DFT results

MACE-MPA-0 (machine-learned potential) predicts that Zn₂NbMg (Fm3̄m, no. 225) has a volume of 16.2 Å3/atom. DFT-PBEsol predicts that NiZr₂Hf (P4/mmm, no. 123) has a DOS within ~0.2 eV of EF of 0.850 states/eV per atom, a ⟨vF⟩ of 3.266 10⁵ m/s, a Hill-averaged shear modulus GH of 50.75 GPa, a Young's modulus (Voigt–Reuss–Hill average) of 134.0 GPa, a c11 of 208.3 GPa and a c12 of 75.53 GPa. DFT-PBEsol predicts that GeSnS4 (I-4) has a volume of 25.5 Å3/atom. DFT-r2SCAN predicts that L12 InPt₃ has a DOS within ~0.4 eV of EF of 0.659 states/eV per atom and a max. Γ phonon freq. (computed cell) of 187.5 cm-1. DFT-PBEsol gives ordered LuGaSi₀.₅Ge₁.₅O₇ (C2/m, no. 12) a polycrystalline shear wave velocity of 3.123 km/s and a ΘD (elastic) of 486.2 K. r²SCAN+rVV10 predicts that Zr3Te4Se2 (Cm) has a calculated density of 5.918 g/cm^3, a mean nearest-neighbour distance of 2.780 Å, a lattice parameter a of 14.87 Å, a b-axis lattice constant of 3.922 Å, a cell parameter along the c axis of 9.483 Å and a β (conventional cell) of 107.0 °. DFT-PBEsol gives In₃Ba₂Si (Amm2, no. 38) a DOS within ~0.4 eV of EF of 0.643 states/eV per atom and a max. Γ phonon freq. (computed cell) of 245.9 cm-1. In experiments on Ag3In (Pm-3m), the volume is 17.79 Å³/atom (diffraction). DFT-r2SCAN predicts that Ag₃In (Pmmm, no. 47) has a volume of 18.5 Å3/atom. DFT-r2SCAN predicts that Ni₂YB₂C (I4/mmm, no. 139) (biaxially strained by +1.2% in the (100) plane) has an electron-phonon coupling strength λ of 0.948 and an electronic mean free path at T = 300 K of 3.190 nm. AM05 predicts that zinc-blende BP (shear strain of +3% between the [110] and [001] directions) has a lowest zone-center optical phonon frequency (negative if imaginary) of 814.2 cm-1. DFT-PBEsol gives AgCu₃Br₄ (P4̄3m, no. 215) an incompressibility of 49 GPa. DFT-HSE06 predicts that ordered Sn₀.₅Ge₀.₂₅Si₀.₂₅ (C2, no. 5) has a volume of 27.6 Å3/atom.